Computed values

tetragonal V5W2 [I4/mmm]; r²SCAN; density of states within about 0.2 eV of the Fermi energy: 1.198 states/eV per atom
tetragonal Al2CoCu2 [I4/mmm]; vdW-DF; net spin moment: 0.07 μ_B/atom
CeIrAl4Ga2 [P4/mmm], +6.75% shear strain between [110] and [001]; SevenNet-l3i5 (machine-learned potential); E_strain: 7.348 meV atom⁻¹; tangential stress: 1.862 GPa
WC-type molybdenum monocarbide, under +5.4% shear between [0001] and [11-20]; TM; density of states within about 0.2 eV of the Fermi energy: 0.217 states/eV per atom; mean carrier speed at the Fermi energy: 5.510 10⁵ m/s; E_strain: 25.52 meV atom⁻¹; tangential stress: 14.59 GPa
tetragonal Ir3Au5 [P4/mmm]; HSE06; theoretical band-gap energy: 0.00 eV
rhombohedral AlInTe3 [R3m]; LDA; formation energy: -0.30 eV per atom
orthorhombic SnH3BrClF [Pnma]; HSE06+D3(BJ); theoretical band-gap energy: 4.15 eV
monoclinic Cs4Se2TeS3 [Cc], ordered P1 structure with 38% unlike-atom pairs; HSE06 (remark: doubtful: a label or description may not fit the structure that was computed); energy relative to the P1 ordering with 75% unlike pairs: -2.756 meV atom⁻¹
PtB [Cmcm], on the lattice of NiB; r²SCAN; mean nearest-neighbour distance: 1.918 Å; ⟨d⟩ from the Pt site to its 7 NNs: 2.154 Å
tetragonal Mn3Si4 [I4/mmm], magnetic ordering: ferromagnetic; WC (remark: doubtful: it includes the strain energy of another functional's geometry); formation energy: -0.45 eV per atom
tetragonal Ti4Pt5Al [P4/mmm]; PET-OMat-S (machine-learned potential) (remark: without LO-TO splitting); highest Γ-point phonon frequency: 326 1/cm
monoclinic Y6ScAlN8 [P2/m]; evGW@r2SCAN; strong-absorption edge at α = 10 × 10⁴ cm⁻¹: 1.826 eV; reflectance at 589 nm: 28.66 %; refractive index at 589 nm: 3.111; imaginary part of the refractive index at 589 nm: 0.737; refractive index at 193 nm: 2.578; imaginary part of the refractive index at 193 nm: 1.193
rhombohedral MgCd3S2Se2 [R3m]; HSE06; volume per atom: 26.5 Å^3/atom
orthorhombic WMoIr2Ru4 [Amm2], keeping the WMoIr2Co4 lattice; optB88-vdW; density of states within about 0.2 eV of the Fermi energy: 0.562 states/eV per atom
TiAl2 [Cmmm], +1.5% biaxial strain in the (100) plane; N12; volume per atom: 15.8 Å^3/atom [expt.: unstrained TiAl2 (Cmmm): volume 16.09 Å³/atom (diffraction)]
cubic Cu7Ag [Fm-3m]; GFN1-xTB (tight binding) (remark: without LO-TO splitting); highest Γ-point phonon frequency: 185 1/cm
Ge2H12B2N2 [P21/c]; r2SCAN+rVV10; unit-cell parameter a: 4.463 Å; lattice parameter b: 7.600 Å; unit-cell parameter c: 10.84 Å; volumetric mass density: 2.030 g/cc; mean nearest-neighbour distance: 1.256 Å; conventional unit cell angle β: 113.0 deg
rhombohedral Ga4N3P [R3m], P = 4 GPa; r²SCAN; volume per atom: 13.0 Å^3/atom
trigonal Ta2Nb2CN [P3m1]; r²SCAN; density of states within about 0.2 eV of the Fermi energy: 0.385 states/eV per atom
orthorhombic TaW2Pb [Ama2]; vdW-DF-cx; theoretical band-gap energy: 0.00 eV
tetragonal WCo4 [I4/m]; rev-vdW-DF2 (remark: doubtful: it includes the strain energy of another functional's geometry); formation energy: 0.02 eV per atom
trigonal WTiSiC3 [P3m1]; r²SCAN; theoretical band-gap energy: 0.00 eV
cubic Cu4N [Pm-3m], keeping the Co4N lattice; r²SCAN; polycrystalline longitudinal sound velocity: 6.360 km s⁻¹; transverse wave speed cT in a polycrystalline solid: 3.026 km s⁻¹; ΘD (elastic): 467.4 K
orthorhombic Ta3Co4Ge4 [Immm]; PBEsol; density of states within about 0.4 eV of the Fermi energy: 0.597 states/eV per atom
Hf3Zr2CrN6 [P2/m], +2% uniaxial strain along [100]; PET-OMat-S (machine-learned potential); volume per atom: 11.5 Å^3/atom
cubic LiVPtHg [F-43m]; LDA; effective mass of electrons: 0.45 m_0
tetragonal SrWO4 (strontium tungsten oxide) [I41/amd], keeping the BaWO4 lattice; HSE06; elastic constant C33: 76.01 GPa; elastic constant C44: 15.30 GPa; νH: 0.263; polycrystalline longitudinal sound velocity: 3.174 km s⁻¹; transverse wave speed cT in a polycrystalline solid: 1.800 km s⁻¹; ΘD (elastic): 221.8 K
triclinic KHTeO3 [P-1]; SCAN; effective mass of electrons: 1.08 m_0
Zr4GaSi [I422], at 1.5 GPa; r²SCAN; volume per atom: 19.6 Å^3/atom
In2GaSb3 [C2/m], C2/m order; BEEF-vdW (remark: doubtful: it includes the strain energy of another functional's geometry); formation energy: 0.07 eV per atom
cubic Pd6Ag2B [Fm-3m]; MACE-MPA-0 (machine-learned potential); GH: 43.33 GPa; Young's modulus (Voigt–Reuss–Hill average): 116.7 GPa; elastic constant C11: 167.7 GPa; elastic constant C12: 105.8 GPa; elastic constant C44: 54.35 GPa; νH: 0.346
Ti6C5S [C2/m], at 9 GPa; r²SCAN; d_max from Ti to its first coordination shell: 2.342 Å; ΔV/V: -3.588 %